Calculated properties

At the r²SCAN level, monoclinic IrSiSe [P21/c, monoclinic] shows a mean atomic volume of 17.4 A^3/atom. According to PET-MAD-S 1.6 (machine-learned potential), rhombohedral Ge4SSeTe2 [R-3m, rhombohedral] has a mean atomic volume of 23.9 A^3/atom. According to r²SCAN, Cs2PbBr4 [C2/m] (+2% biaxial strain in the (010) plane) has a mean atomic volume of 41.4 A^3/atom. According to PET-OMAD-S (machine-learned potential), monoclinic AlInGaBAs4 [Pm, monoclinic] has a mean atomic volume of 21.4 A^3/atom. At the r²SCAN level, trigonal Ta2Ti4C3 [P3m1, trigonal] shows a mean atomic volume of 13.4 A^3/atom. At the PET-OMat-S (machine-learned potential) level, orthorhombic Ga5NAs4 [Imm2, orthorhombic] shows a mean atomic volume of 20.9 A^3/atom. According to PBEsol, tetragonal Hf8Fe3Ni [P422, tetragonal] has a mean atomic volume of 17.5 A^3/atom. According to LDA, tetragonal ordered Cd0.2Mg0.8O [I-4m2, tetragonal] has a mean atomic volume of 12.5 A^3/atom. At the HSE06 level, cubic ordered Ba0.25Sr0.75O [Pm-3m, cubic] shows a mean atomic volume of 18.2 A^3/atom. According to r²SCAN, NbAgNi4 [F-43m] has a mean atomic volume of 12.4 A^3/atom. According to PBEsol, tetragonal indium(III) arsenate [I41/amd, tetragonal] has a mean atomic volume of 12.2 A^3/atom. At the BEEF-vdW level, tetragonal Ba3PtO4 [I4/mmm, tetragonal] (-1% equibiaxial strain in (001)) shows a mean atomic volume of 18.6 A^3/atom. At the r²SCAN level, MgSnTeO6 [P312] shows a mean atomic volume of 11.8 A^3/atom. According to r²SCAN, monoclinic Cs2PbZn2Se3S [Cm, monoclinic] has a mean atomic volume of 30.2 A^3/atom. At the r²SCAN level, tetragonal V3W2 [I4/mmm, tetragonal] shows a mean atomic volume of 14.2 A^3/atom. According to SevenNet-l3i5 (machine-learned potential), rhombohedral MgIn2HfO6 [R3, rhombohedral] has a mean atomic volume of 12.5 A^3/atom. According to r²SCAN, tetragonal ZrTiCu [I4mm, tetragonal] has a mean atomic volume of 17.2 A^3/atom. According to PBEsol, Ag3As11 [Cm] (-2% biaxial strain in the (001) plane) has a mean atomic volume of 23.6 A^3/atom. According to r²SCAN, monoclinic SrPb5S6 [C2/m, monoclinic] has a mean atomic volume of 26.9 A^3/atom. According to SevenNet-0 (machine-learned potential), rhombohedral LaRhCo2 [R-3m, rhombohedral] has a mean atomic volume of 18.3 A^3/atom. According to HSE06, tetragonal KInH2F4 [I422, tetragonal] has a mean atomic volume of 15.0 A^3/atom. According to HSE06, tetragonal Zr4RuPd [P4/mmm, tetragonal] has a mean atomic volume of 19.4 A^3/atom. According to HSE06, trigonal ScHfSnN [P-3m1, trigonal] has a mean atomic volume of 16.7 A^3/atom. Measurements on unstrained ZnS (F-43m) find a volume of 20.51 Å³/atom (diffraction). According to Stillinger-Weber (force field), cubic zinc sulphide (-0.5% equibiaxial strain in (111)) has a mean atomic volume of 19.7 A^3/atom.